First-principles data

1. K₃NaSe₂O₆ [P3̄]: MS2 average volume per atom 17 Å³ per atom
2. cubic LaH₂: r2SCAN average volume per atom 15 Å³ per atom; vs observed: volume = 15.17 Å³/atom (diffraction)
3. FeWS₃Se [P3m1], at 1 GPa: rev-vdW-DF2 average volume per atom 17 Å³ per atom
4. InAlPAs [R3m]: PET-MAD-S 1.6+D3(BJ) (machine-learned potential) average volume per atom 24 Å³ per atom